Calculations on the (10-11) surface of AlB2-type MgB2 [P6/mmm] (10.6 Å film) with rMS-RPBEl yield a vacuum work function of 3.3 eV.
With r²SCAN, we obtain for BaMgSi [Pnma] a theoretical largest eigenvalue gap in the neighborhood of the Fermi level of 0.281 eV and a theoretical ε(lowest unoccupied) − ε(highest occupied) of 0.281 eV.
With optB88-vdW, we obtain for a substitutional Pt impurity at the Ir site in Hf2TaIr intermetallic [P4/mmm, No. 123] (site fraction 1/8) (remark: doubtful: it includes the strain energy of another functional's geometry) a substitution energy E_sub of -0.3 eV.
Calculations on a thin film exposing the (100) face of bismuth aluminum oxide BiAlO3 (approximately 8 Å thick, indexed in the ordered unit cell, with Sc on the outermost Bi sites) with HSEsol yield an ionization potential of 6.7 eV.
Calculations on a substitutional Au impurity at the Ru site in La5Ru2 intermetallic [P-1, No. 2] (site fraction 1/8) with r²SCAN yield a density of electronic states g(E) within roughly 0.4 eV on either side of the Fermi level of 0.964 states/eV per atom.
Calculations on the strontium hafnium carbide SrHf7C8 [P4/mmm, No. 123] (far configuration) with rSCAN yield a density of electronic states g(E) within roughly 0.4 eV on either side of the Fermi level of 0.273 states/eV per atom.
As measured, Ga2S3 (monoclinic, Cc) has a band gap of 3.05 eV (single crystal, 300 K, thermoreflectance). With DD-RSH-CAM, we obtain for hexagonal Ga2S3 [P61] a theoretical largest eigenvalue gap in the neighborhood of the Fermi level of 3.450 eV and a theoretical ε(lowest unoccupied) − ε(highest occupied) of 3.450 eV.
With AM05, we obtain for Sb substituting for Nb (site 1 of 2) in ZrNb2VN4 [Pmm2] (12.5% Sb) a density of electronic states g(E) within roughly 0.4 eV on either side of the Fermi level of 0.360 states/eV per atom.
Calculations on a substitutional Se impurity at the Ga site in hexagonal YGaO3 [P63cm, No. 185] (site fraction 1/6) with LDA (remark: doubtful) yield a theoretical largest eigenvalue gap in the neighborhood of the Fermi level of 1.056 eV.
With r²SCAN, we obtain for a neutral La antisite on the In site (12-fold site) in LaAuIn5 intermetallic [P4/mmm, No. 123] (28-site supercell) a mean radial displacement of the defect's first coordination shell (positive outward) of 0.023 Å and a displacement d_max of the most displaced host atom of 0.142 Å.
With PBEsol+DMFT, we obtain for the vanadium sulfide V3S5 [P1, No. 1] a largest local d moment surviving at long times in the paramagnet of 2.276 μB and a largest equal-time local magnetic moment of any d shell of 2.611 μB.
Calculations on a substitutional S impurity at the I site in Na4BrI3 [Pm-3m, No. 221] (site fraction 1/12) with r²SCAN yield a total magnetization of the cell of 0.994 μB and a max. atomic spin moment ms of 0.494 μB.
Calculations on Y3RhPd2In2Sn [Amm2] with GGA-PBEsol (remark: without LO-TO splitting) yield a top zone-centre optical mode of 185 cm-1.
With MACE-MPA-0 (machine-learned potential), we obtain for the (010) surface plane of Mn3Fe2Co intermetallic [Cmm2, No. 35] (d_slab = 5.9 Å) a surface energy σ of 2.4 J/m².
With GGA-PBEsol, we obtain for the Mg2GeSiN4(010) surface [Pmn21, No. 31] (d_slab = 11.4 Å) an ionization potential of 4.4 eV.
As measured, undoped Cu2SiS3 (phase not stated) has a band gap of 2.56 eV. With r²SCAN, we obtain for a substitutional O impurity at the S site (site 3 of 3) in Cu2SiS3 [Fdd2, No. 43] (site fraction 1/12) a theoretical largest eigenvalue gap in the neighborhood of the Fermi level of 1.232 eV and a theoretical ε(lowest unoccupied) − ε(highest occupied) of 1.232 eV.
Calculations on the (110) surface plane of tantalum manganese germanide TaMn2Ge [Fm-3m, No. 225] (d_slab = 4.2 Å) with GGA-PBEsol yield a surface energy σ of 2.2 J/m².
Calculations on the (010) surface of Ir7Rh3 [C2/m] (7.6 Å film) with r²SCAN yield a mean nearest-neighbour distance of 2.625 Å, a geometric slab thickness excluding atomic radii of 5.697 Å and a shortest interatomic distance d_min of 2.614 Å.
Calculations on a substitutional Al impurity at the In site (12-fold site) in calcium indium germanide Ca3In4Ge2 [P31m, No. 157] (site fraction 1/12) with rev-vdW-DF2 (remark: doubtful: it includes the strain energy of another functional's geometry) yield a substitution energy E_sub of 0.1 eV.
Calculations on Zn substituting for Al (next to 6 Al, 2 Cu and 4 Mo) in Mo4NiCuAl10 [Pmmm] (1 in 20) with r²SCAN yield an a of 3.742 Å, a b of 7.474 Å, a c of 8.242 Å, a mean dopant–neighbour distance over the 12 closest atoms of 2.728 Å and a relative change in mean atomic volume of -0.055 %.
Calculations on the (100) surface plane of ferruccite (sodium fluoborate) (d_slab = 3.4 Å) with HSE06@PBE yield a theoretical direct band gap of 9.764 eV.
Calculations on a substitutional Sn impurity at the As site (site 4 of 6) in InAl4BAs6 [P3m1, No. 156] (site fraction 1/24) with GGA-PBEsol yield a substitution energy E_sub of 1.9 eV.
With AM05, we obtain for a substitutional Zn impurity at the Al site in AgAl intermetallic [Fd-3m, No. 227] (site fraction 1/16) a density of electronic states g(E) within roughly 0.4 eV on either side of the Fermi level of 0.357 states/eV per atom.
With HSE, we obtain for Pb2TeO5 [P-1, No. 2] an a of 5.887 Å, a b of 7.455 Å and a c of 7.711 Å.